WMoIr₃Co₃ (No. 187)
functional: GGA-PBEsol
density of states within about 0.4 eV of the Fermi level: 0.770 states/eV per atom
spin polarisation near the Fermi level: 3.01 %
largest spin moment on one atom: 0.511 μB

ScZnSn (Pnma), neutral Zn vacancy, 24-atom cell, from the pure elements
functional: GGA-PBEsol
defect formation energy: 0.31 eV

YSc₅InN₇ (No. 160), manganese dopant on a scandium site (site 2 of 5), 1 in 15
functional: PET-OMat-S (machine-learned potential)
substitution energy: 4.01 eV

ordered In₀.₅Al₀.₅Se (No. 160), neutral selenium vacancy (site 2 of 2), 28-atom cell
functional: WC
calculated gap between filled and empty levels: 0.000 eV

ordered Ga₂Se₁.₅Te₁.₅ (No. 8), (0 1 0) slab, 4.0 Å film
functional: r²SCAN
ionization potential: 5.68 eV

SrIrGe₃ (No. 107), (1 0 0) slab, 11.1 Å film
functional: r2SCAN+SOC
remark: doubtful: it includes the strain energy of another functional's geometry
surface energy: 0.93 J/m²

Hf₂TaC₂N (No. 156)
functional: GGA-PBEsol
calculated band gap: 0.00 eV

InGa₃Al₂As₆ (No. 1), neutral interstitial arsenic, 24-atom cell, from the pure elements
functional: DFT-LDA
remark: doubtful: it includes the strain energy of another functional's geometry
defect formation energy: 2.71 eV

MgSc5Pt4 (P4/mmm), (101) surface, 9.8 Å film
functional: r²SCAN
work function: 3.84 eV

PtPd3Bi8 (R-3), (0001) surface, 3.9 Å film
functional: r2SCAN+SOC
calculated band gap: 0.00 eV

CrAl₁₂ (No. 204)
functional: r²SCAN
density of states within about 0.4 eV of the Fermi level: 0.370 states/eV per atom

Mn₅B₂Ge (No. 140)
functional: GGA-PBEsol
density of states within about 0.4 eV of the Fermi level: 0.853 states/eV per atom
spin polarisation near the Fermi level: 21.50 %
largest spin moment on one atom: 1.580 μB

HfTa2NbC4 (R3m), (11-20) surface, 4.8 Å film
functional: HISS
density of states within about 0.2 eV of the Fermi level: 0.300 states/eV per atom

NiAu₄Ag (No. 123)
functional: EAM (force field)
shear modulus (Hill average): 33.40 GPa
Young's modulus (Hill average): 93.07 GPa
elastic constant C11: 204.1 GPa
elastic constant C12: 107.7 GPa
elastic constant C13: 133.7 GPa
elastic constant C33: 155.8 GPa

ScPtGe (Pnma), neutral Pt interstitial, 24-atom cell, from the pure elements
functional: PET-OMAD-S (machine-learned potential)
defect formation energy: 1.63 eV

CuPSe (No. 62), (0 0 1) slab, 8.0 Å film
functional: HSE
remark: doubtful: it includes the strain energy of another functional's geometry
surface energy: 1.11 J/m²

Y₂Zn₅Si (No. 11), neutral zinc vacancy (5-fold site), 32-atom cell
functional: GGA-PBEsol
density of states within about 0.4 eV of the Fermi level: 0.411 states/eV per atom

PbBrI (Pnma)
functional: HSE
calculated band gap: 3.41 eV

NiAs-type AlAs (No. 194)
functional: GGA-PBEsol
lattice constant a: 3.745 Å
lattice constant c: 5.926 Å

fct CoPt, iridium dopant on a platinum site, 12.5% Ir
functional: r²SCAN
density of states within about 0.4 eV of the Fermi level: 0.847 states/eV per atom
spin polarisation near the Fermi level: -60.45 %
net spin moment of the cell: 19.85 μB
largest spin moment on one atom: 2.150 μB

Zr₆Co₆Li₂Ni (No. 71)
functional: PET-OMat-S (machine-learned potential)
bulk modulus: 118 GPa

Ba₂MgBi₂ (No. 36), (1 0 0) slab, 7.5 Å film
functional: HSE
calculated smallest direct gap: 0.536 eV

wolframite-type MgMoO₄, cadmium dopant on a molybdenum site, 1 in 4
functional: DFT-LDA
remark: doubtful
calculated widest gap near the Fermi level: 1.839 eV
experiment: MgMoO4 (C2/m): optical gap = 4.97 eV (the energy at which the edge's Urbach tails converge, from 100 to 500 K, by optical absorption, on a single crystal)

Sc2GaAlAs4 (Amm2)
functional: GGA-PBEsol
transverse speed of sound in a polycrystal: 1.292 km/s
elastic Debye temperature: 149.1 K